First-principles data

According to r2SCAN meta-GGA, Ge-site Si (SiGe) in Zr4AuGe [P4/mcc, tetragonal] (on 1 of 4 sublattice sites) has a unit-cell edge length a of 6.704 Å, a unit cell dimension c of 5.491 Å, an average distance from the impurity site to the 10 nearest atoms of 2.811 Å and a relative change in volume per atom of -0.435 %.
According to GGA-PBEsol, a neutral vacancy on the Cr sublattice (VCr) in CrPt3 [I4/mmm, tetragonal] (32-atom simulation cell) has a mean outward relaxation of the nearest neighbours around the defect of -0.007 Å and a max. displacement of host atoms of 0.018 Å.
According to vdW-DF-cx, a (100) slab of KPbF2Br [Cmcm, orthorhombic] (5.9 Å thick) (remark: doubtful: it includes the strain energy of another functional's geometry) has a surface energy γ of 0.51 J/m^2.
At the PBEsol+DMFT level, a sheet of CdMn2Br6 [P-31m] (2 layers) shows a long-time d-shell moment in the paramagnet (maximum over sites) of 4.870 μB and a largest equal-time local magnetic moment of any d shell of 4.883 μB.
According to GGA-PBEsol, Pd5Se4 [P2_1/c, monoclinic] has a DOS near EF (about ±0.4 eV) of 0.433 states/eV per atom.
According to HSE06 hybrid DFT, Cd3In [P4/mmm] (under +0.8% of biaxial strain in the (001) plane) has a DOS near EF (about ±0.4 eV) of 0.289 states/eV per atom.
According to rVV10, VPt3Te8 [P-3m1, trigonal] has a unit-cell edge length a of 4.080 Å and a unit cell dimension c of 22.37 Å.
At the r²SCAN+rVV10 level, Al-site Mn (MnAl) (site 1 of 2) in SrAl4O7 [C2/c, monoclinic] (on 1 of 8 sublattice sites) shows a net spin magnetic moment per cell of 4 μB and a largest local spin magnetic moment μ_spin of 3.314 μB.
According to rev-vdW-DF2, Ba-site K (KBa) in BaMg2AuAg [I4mm, tetragonal] (on 1 of 5 sublattice sites) (remark: doubtful: it includes the strain energy of another functional's geometry) has a substitutional energy of 1.22 eV.
According to GGA-PBEsol, a (110) slab of LaRhGe [C2/m, monoclinic] (8.2 Å thick) has a WF of 4.11 eV.
According to PBEsol+DMFT, a nanosheet of CdI2-type CoBr2 (2-layer stack) has a computed band gap of 4.30 eV. When CoBr2 (P-3m1) is measured, the band gap is 3.0 eV (film, 1 layer, scanning tunnelling spectroscopy).
According to DFT-LDA, Fe4PdNi5 [Pmmm] has a magnetization M of 1.36 μB per atom.
At the r²SCAN+rVV10 level, C-site As (AsC) in HgCN2 [P2_1/c, monoclinic] (on 1 of 8 sublattice sites) shows a substitutional energy of 2.80 eV.
According to PBEsol+SOC, O-site Ge (GeO) in wurtzite BeO (on 1 of 24 sublattice sites) has a computed largest eigenvalue gap in the neighborhood of the Fermi level of 3.354 eV and a computed gap between the highest occupied and lowest unoccupied levels of 0.602 eV. Measurements on undoped BeO (bromellite, P63mc) find a band gap of 10.2 eV.
At the TASK level, SrHfP2 [R3m] shows a DOS near EF (about ±0.4 eV) of 0.060 states/eV per atom.
According to GGA-PBEsol, a (10-10) slab of W6Ag [R-3, rhombohedral] (6.9 Å thick) has a DOS near EF (about ±0.2 eV) of 0.831 states/eV per atom.
According to HSE06 hybrid DFT, Pd-site Cd (CdPd) in CdI2-type PdTe2 (with 5.56% cadmium) has a DOS near EF (about ±0.4 eV) of 0.378 states/eV per atom.
According to OFR2, Ta substituting for Pt in PtTe [R-3m] (1 in 14) (remark: doubtful: it includes the strain energy of another functional's geometry) has a substitutional energy of 0.37 eV.
According to r2SCAN meta-GGA, Li substituting for Ga (5-fold site) in Ba2ZnGa3Al4 [C222] (1 in 9) has a unit-cell edge length a of 6.368 Å, a b of 6.369 Å, a unit cell dimension c of 11.21 Å, an average distance from the impurity site to the 5 nearest atoms of 2.761 Å and a relative change in volume per atom of 0.971 %.
At the DFT-LDA level, a (10-10) slab of Ni5Al [P-62m, hexagonal] (14.9 Å thick) shows a WF of 4.44 eV.
At the GGA-PBEsol level, a (010) slab of RuIr2Co [Cm, monoclinic] (4.0 Å thick) (remark: doubtful) shows a magnetization M of 0.63 μB per atom.
According to GGA-PBEsol, Lu5ScSe4S4 [P1, triclinic] has a heat of formation of -1.92 eV atom⁻¹.
At the optB88-vdW level, RhZn2Ga [P6_3/mmc, hexagonal] shows a DOS near EF (about ±0.2 eV) of 0.463 states/eV per atom.
At the BLYP level, a (11-20) slab of CaMgAu2 [R-3m, rhombohedral] (11.6 Å thick) shows a computed band gap of 0.00 eV.
At the r2SCAN meta-GGA level, SrNi2F6 [P-31m, trigonal] shows a largest local spin magnetic moment μ_spin of 1.757 μB.
According to r2SCAN meta-GGA, a (100) slab of TiMnSb [P4/nmm, tetragonal] (6.1 Å thick) (remark: doubtful) has a magnetization M of 0.35 μB per atom.
According to GGA-PBEsol, RbPtO6I [P312] has a K0 of 56 GPa.
According to r²SCAN+D3(BJ)-ATM, Li-site Na (NaLi) (site 2 of 3) in Li7TaO6 [R3, rhombohedral] (on 1 of 14 sublattice sites) has a computed largest eigenvalue gap in the neighborhood of the Fermi level of 4.968 eV and a computed gap between the highest occupied and lowest unoccupied levels of 4.968 eV.
According to PET-OMat-S (machine-learned potential), In2ZrTe3 [C2/m, monoclinic] has a volume of 32.3 Å³/atom.
At the r²SCAN+SOC level, Hf3Zr2C3N2 [Cm] (remark: doubtful: the k-mesh, or the interpolation on it, may be too coarse) shows a DOS near EF (about ±0.4 eV) of 0.210 states/eV per atom.
At the GGA-PBEsol level, the (010) surface of Ag2CdSiS3Te [Cm] (3.9 Å film) shows a CBM depth below vacuum of 3.69 eV.
According to DSH, a neutral As-on-Al antisite (site 3 of 5) in GaAl5As3Sb3 [Pm] (48-atom cell) has a computed largest eigenvalue gap in the neighborhood of the Fermi level of 1.055 eV and a computed gap between the highest occupied and lowest unoccupied levels of 1.055 eV.